First-principles data

According to r2SCAN with spin-orbit coupling in second variation, fct CoPt has an orbital moment mL of the most magnetic atom calculated with r²SCAN of 0.101 μ_B.
According to r2SCAN+rVV10, beta-mercury sulfide [F-43m, #216] has a bulk modulus B0 of 62 GPa. Experimentally, HgS (P3221) has a bulk modulus of 19.4 GPa (powder, high-pressure X-ray diffraction to 20 GPa).
At the r2SCAN+rVV10 level, Ba6N3Br2Cl [P-3m1, #164] shows a mass density of 5.19 g/cm^3, an energy above the lowest-energy combination of other phases of 0 meV/atom and a cohesive energy of 4.22 eV per atom.
According to r²SCAN, Mg14InBi [P-6m2] has a magnetic moment per atom of 0.0 Bohr magnetons per atom.